First-principles data

Within HSE06+D3(BJ), CaAs2S4 (R-3m, no. 166) is found to have a calculated Eg (direct) of 1.737 eV and an orientationally averaged effective hole mass (harmonic average) of 0.971 m_e.
When unstrained Ba3V2O8 (R-3m) is measured, the band gap is 3.8 eV (powder, diffuse reflectance). Within PBEsol, Ba3V2O8 (R-3m) (-1.5% uniaxial strain along [1-100]) is found to have a calculated Eg (direct) of 3.938 eV.
Within CAM-B3LYP, HfZr2SiO8 (I-42m) (at 10 GPa) is found to have a calculated Eg (direct) of 9.611 eV.
Within PBEsol+D3(BJ), Zn7S2Se2Te3 (R3m, no. 160) is found to have a calculated Eg (direct) of 0.508 eV.